DFT (LDA) gives CdCN2 (C2/m) a V/N of 12.7 Å3/atom. Experimentally, CdCN2 (R-3m) has a volume of 13.10 Å³/atom (diffraction).

r2SCAN+D3(BJ) predicts that a sheet of In3Ga3Se2Te4 (Cm) (1 layer) has an average nearest-neighbor distance ⟨dNN⟩ of 2.611 Å, a thickness d from the bottommost to the topmost atom of 5.394 Å, an a-axis lattice constant of 4.090 Å and a unit-cell edge length b of 24.33 Å.

DFT (LDA) predicts that a GeNi2Si(001) slab (P21/m, monoclinic) (film thickness 5.8 Å) (remark: doubtful) has a DOS at EF of 0.580 states/eV per atom.

PBE+D3(BJ) predicts that a nanosheet of SSeSn (C2/m, monoclinic) (1-layer-thick film) has a cleavage energy of 0.33 J/m^2.

DFT (PBE) gives a CsCl-type AuMg(110) slab (film thickness 4.7 Å) an electron work function of 3.88 eV.

DFT (LDA) predicts that a neutral Se vacancy in MoSeTe (P-6m2) (24-atom cell, from the pure elements) has a formation energy of 3.58 eV.

PET-OMat-S (machine-learned potential) gives a neutral sulfur vacancy defect (VS) (site 1 of 4) in Ge3S8Si (C2, monoclinic) (24-atom supercell, referenced to the pure elements) a formation energy of 1.31 eV.

DFT (r2SCAN) gives As2CsFe2 (I4/mmm, tetragonal) an average DOS within approximately ±0.2 eV of the Fermi level of 0.593 states/eV per atom, a spin polarization near the Fermi level of -33.44 % and a highest spin moment of any atom of 1.402 μB.

r2SCAN+rVV10 predicts that a (111) slab of indium metal (In) (Im-3m, cubic) (film thickness 9.9 Å) has an electron work function of 3.95 eV. Experimentally, In (tetragonal, I4/mmm) has a work function of 4.12 eV.

DFT (PBEsol) gives a nanosheet of ClHf2I3P4Zr2 an E_mix (reference: HfZrP2Cl2 and HfZrP2I2 sheets of the same type) of 2.487 meV/atom.

r2SCAN+D4 gives Al3InSb4 (Pm-3m, cubic) (remark: doubtful: it includes the strain energy of another functional's geometry) an InSb–AlSb mixing energy (Fm-3m endmembers as reference) of 29.52 meV/atom.

DFT (PBEsol) predicts that a MoRu(11-20) slab (P-6m2, hexagonal) (film thickness 5.5 Å) has a specific surface energy of 3.04 J/m^2.

DFT (PBEsol) gives Ag substituting for Re in TiReSi (P31m) (1 in 9) an average DOS within approximately ±0.4 eV of the Fermi level of 0.346 states/eV per atom.

DFT (PBEsol) predicts that Heusler GeLiPd2 has an average DOS within approximately ±0.4 eV of the Fermi level of 0.450 states/eV per atom.

DFT (PBEsol) gives a neutral gallium vacancy defect (VGa) in GaN2Sc (P3m1, trigonal) (36-atom supercell, referenced to the pure elements) (remark: doubtful) a formation energy of 7.58 eV.

r2SCAN+rVV10 gives a neutral interstitial lithium atom (Li_i) in MoSe2Te2W (P-6m2, hexagonal) (24-atom supercell, referenced to the pure elements) (remark: doubtful: it includes the strain energy of another functional's geometry) a formation energy of -0.20 eV.

DFT (PBE) gives an arsenic-on-tellurium substitution (AsTe) (next to 2 Mo and 1 Re) in MoReS2Te2 (Imm2, orthorhombic) (1 in every 8 substituted) an a-axis lattice constant of 7.101 Å, a unit-cell edge length b of 7.376 Å, a lattice parameter c of 10.18 Å, an avg. dopant–NN distance (3 neighbors) of 2.671 Å and a change in average atomic volume of -0.805 %.

DFT (LDA) gives a HfO4Sn(001) slab (P21/c, monoclinic) (film thickness 8.0 Å) (remark: doubtful: it includes the strain energy of another functional's geometry) a specific surface energy of 1.81 J/m^2.

DFT (PBE) gives AuK2ORb (P4/mmm, tetragonal) (remark: doubtful: the gap is so narrow that the bands may be inverted) an effective mass of electrons of 0.35 m₀.

SCAN predicts that a hydrogen-on-nitrogen substitution (HN) (next to 3 Hf and 3 Zr) in CHfN2Zr2 (P3m1, trigonal) (1 in every 8 substituted) has an average DOS within approximately ±0.4 eV of the Fermi level of 0.278 states/eV per atom.

DFT (PBEsol) gives BiBr2O8Sb3Y2 (I4mm, tetragonal) an effective mass of electrons of 0.24 m₀.

DFT (LDA) gives a (111)-oriented slab of cobalt metal (Co) (thickness ~8 Å, Rh replacing the outermost Co atoms) a net spin moment of 1.06 μB/atom.

r2SCAN0 gives CdMgO6Zn4 (P3m1, trigonal) a computed largest eigenvalue gap in the neighborhood of the Fermi level of 2.956 eV and a computed highest occupied to lowest unoccupied eigenvalue gap of 2.956 eV.

DFT (r2SCAN) gives Cd3HgTe5Zn (Cm, monoclinic) a reciprocal of the direction-averaged inverse hole effective mass of 0.177 m₀.

MACE-MPA-0 (machine-learned potential) gives O4TiV (P-421m, tetragonal) a V/N of 10.5 Å3/atom.

DFT (PBEsol) predicts that a neutral oxygen vacancy defect (VO) (next to 1 Ge) in GeHfO8SiZr (I-4m2, tetragonal) (36-site supercell) has a largest displacement magnitude among host-lattice atoms of 0.419 Å.

r2SCAN+D3(BJ)-ATM gives a neutral zinc vacancy defect (VZn) (site 3 of 3) in trizinc tellurate (Zn3TeO6) (R3, rhombohedral) (40-site supercell) a M_tot per cell of 2 μB and a highest spin moment of any atom of 0.146 μB.

PBEsol+D3 gives the (10-10) surface of wurtzite ZnO (P63mc) (8.5 Å film) a computed band gap of 1.23 eV. As measured, bulk ZnO (P63mc) has a band gap of 3.44 eV (0 K, direct).

HSEsol predicts that an AgBr2Cu(11-20) slab (R3m, rhombohedral) (film thickness 8.4 Å) has a computed band gap of 2.40 eV.

HSEsol gives a neutral rubidium vacancy defect (VRb) in CsI6RbSn (F-43m, cubic) (36-site supercell) a M_tot per cell of 1.003 μB and a highest spin moment of any atom of 0.031 μB.

DFT (PBEsol) predicts that Cd substituting for Sc in Sc2GaN3 (Cmc21) (1 in 12) has a substitution energy of 5.74 eV.

HSE06@PBE gives SnGe2SeTe2 (P3m1) a computed band gap of 0.79 eV.